How well do first-principles methods describe KCuO2 (Cmcm)?

Volume. Measurements give 17.33 Å³/atom (diffraction) and 17.39 Å³/atom (diffraction). Calculations give 16.76 Å³/atom with r²SCAN+rVV10, 18.34 Å³/atom with DFT-PBE, 17.26 Å³/atom with r²SCAN+U, 17.24 Å³/atom with PET-OMAD-S (machine-learned potential), 16.86 Å³/atom with r²SCAN+D3(BJ)-ATM, 16.21 Å³/atom with PBEsol+D3(BJ), 17.28 Å³/atom with DFT-PBEsol, 17.27 Å³/atom with DFT-r2SCAN, 17.08 Å³/atom with r²SCANh, 16.98 Å³/atom with PET-MAD-S 1.6+D3(BJ) (machine-learned potential), 17.43 Å³/atom with PET-MAD-S 1.6 (machine-learned potential) and 17.57 Å³/atom with DFT-HSE06.